Simulation summary

formula; symmetry; system; method; remark; result; expt.
rock-salt GeSe; Fm-3m; at p = 1.5 GPa; PBEsol; -; "lattice constant a 5.516 Å; density 6.001 g/cm³; mean distance to the nearest neighbour 2.758 Å; shortest distance from Se to its first shell of neighbours 2.758 Å; longest distance from Se to its first shell of neighbours 2.758 Å; change in volume -2.071 %"; "GeSe (high-temperature cubic B1, Fm-3m) at ambient pressure: a = 5.73 Å; GeSe (orthorhombic, Pnma) at ambient pressure: density = 5.52 g/cm³"
VLiNaF6; P1; -; PBE+U; -; "lattice constant a 5.031 Å; lattice constant b 8.890 Å; lattice constant c 8.911 Å"; -
Al3BN4; P-43m; -; PBEsol; -; "lattice constant a 4.196 Å; density 3.322 g/cm³; mean distance to the nearest neighbour 1.735 Å; shortest distance from B to its first shell of neighbours 1.649 Å; longest distance from B to its first shell of neighbours 1.649 Å"; -
CsTeSeO6; Imma; -; PBE; -; "lattice constant a 7.137 Å; lattice constant b 7.313 Å; lattice constant c 10.22 Å; density 5.422 g/cm³; mean distance to the nearest neighbour 2.069 Å"; -
BiLi2AsF12; P-1; -; PBE; doubtful; "lattice constant a 5.279 Å; lattice constant c 9.158 Å"; -
Zr4Ti2NbN7; R-3m; +1% biaxial strain in the (0001) plane; PBE; -; "lattice constant a 3.199 Å; lattice constant c 53.76 Å; density 6.812 g/cm³; mean distance to the nearest neighbour 2.236 Å; shortest distance from Nb to its first shell of neighbours 2.229 Å; longest distance from Nb to its first shell of neighbours 2.229 Å"; -
InAg; P3m1; -; r2SCAN; -; "lattice constant a 3.220 Å; lattice constant c 18.67 Å; density 8.825 g/cm³; mean distance to the nearest neighbour 2.936 Å; shortest distance from In to its first shell of neighbours 2.955 Å; longest distance from In to its first shell of neighbours 3.238 Å"; -
Sc2AlN3; Immm; -; PBEsol; -; "lattice constant a 3.057 Å; lattice constant b 4.410 Å; lattice constant c 9.146 Å; density 4.280 g/cm³; mean distance to the nearest neighbour 2.125 Å"; -
Zn6NiIr5B3; Cmcm; -; PBE; -; "lattice constant a 2.827 Å; lattice constant b 26.41 Å; lattice constant c 10.23 Å"; -
RbOH; P21/m; +0.8% biaxial strain in the (001) plane; PBE; -; "lattice constant a 4.258 Å; lattice constant b 4.277 Å; lattice constant c 6.280 Å; density 3.068 g/cm³; mean distance to the nearest neighbour 1.579 Å; shortest distance from O to its first shell of neighbours 0.973 Å"; unstrained RbOH (P21/m): density = 3.2 g/cm³ (298 K)
ordered Ta0.5Nb0.5Te4; P422; -; PBEsol; -; "lattice constant a 6.470 Å; lattice constant c 6.779 Å; density 7.577 g/cm³; mean distance to the nearest neighbour 2.862 Å"; -
FeMnAs; P4/nmm; -; PBE; -; "lattice constant a 3.726 Å; lattice constant c 5.833 Å; density 7.618 g/cm³; mean distance to the nearest neighbour 2.400 Å"; a = 3.743, c = 5.995 Å (diffraction)
Ga5AlSb6; C222; -4.5% biaxial strain in the (001) plane; PBE; -; "lattice constant a 5.940 Å; lattice constant b 17.81 Å; lattice constant c 6.455 Å; density 5.378 g/cm³; mean distance to the nearest neighbour 2.647 Å; shortest distance from Al to its first shell of neighbours 2.653 Å"; -
V2MnCuS7; C2; -; PBEsol; -; "lattice constant a 6.967 Å; lattice constant b 10.21 Å; lattice constant c 6.058 Å; density 3.460 g/cm³; mean distance to the nearest neighbour 2.224 Å; β of the conventional cell 97.80 °"; -
NbHf3N4; C2/m; -2.4% (010) biaxial strain; PBEsol; -; "lattice constant a 10.20 Å; lattice constant b 3.210 Å; lattice constant c 5.384 Å; density 13.12 g/cm³; mean distance to the nearest neighbour 2.174 Å; shortest distance from N to its first shell of neighbours 2.154 Å"; -
In3AsSb2; Imm2; -; PBE; -; "lattice constant a 4.576 Å; lattice constant b 13.72 Å; lattice constant c 6.451 Å; density 5.437 g/cm³; mean distance to the nearest neighbour 2.740 Å"; -
MoW2Nb; P4mm; -; PBEsol; -; "lattice constant a 3.172 Å; lattice constant c 6.359 Å; density 14.44 g/cm³; mean distance to the nearest neighbour 2.740 Å"; -
GaIn7As6Sb2; Pm; -0.8% (100) biaxial strain; PBEsol; -; "lattice constant a 10.67 Å; lattice constant b 4.310 Å; lattice constant c 10.57 Å; density 5.659 g/cm³; mean distance to the nearest neighbour 2.611 Å; shortest distance from As to its first shell of neighbours 2.468 Å"; -
In2Pt4Mn2Dy; P63/mmc; -; PBE; -; "lattice constant a 4.463 Å; lattice constant c 20.02 Å"; -
AlFe2Mo; I4/mmm; -; PBEsol; -; "lattice constant a 4.138 Å; lattice constant c 5.691 Å; density 7.996 g/cm³; mean distance to the nearest neighbour 2.511 Å; shortest distance from Fe to its first shell of neighbours 2.511 Å; longest distance from Fe to its first shell of neighbours 2.511 Å"; -
Ni; -; magnetic ordering: ferromagnetic; PBE; -; "lattice constant a 3.518 Å; density 8.955 g/cm³; mean distance to the nearest neighbour 2.487 Å"; "Ni (Fm-3m): density = 8890 kg/m³ (298 K, 99.6% Ni); Ni (cubic, Fm-3m): a = 3.52 Å (300 K)"
ordered In0.75Ga0.25As; Amm2; at p = 2 GPa; PBE; -; "lattice constant a 4.246 Å; lattice constant b 8.506 Å; lattice constant c 12.03 Å; density 5.458 g/cm³; mean distance to the nearest neighbour 2.559 Å; shortest distance from In to its first shell of neighbours 2.609 Å"; -
Pt3IrMo4; Pmm2; -1.5% (001) biaxial strain; LDA; -; "lattice constant a 2.667 Å; lattice constant b 4.340 Å; lattice constant c 9.798 Å; density 17.00 g/cm³; mean distance to the nearest neighbour 2.667 Å; shortest distance from Mo to its first shell of neighbours 2.667 Å"; -
B4N3P; Cm; -0.75% (001) biaxial strain; PBEsol; -; "lattice constant a 10.14 Å; lattice constant b 2.684 Å; lattice constant c 4.752 Å; density 3.356 g/cm³; mean distance to the nearest neighbour 1.618 Å; shortest distance from P to its first shell of neighbours 1.794 Å"; -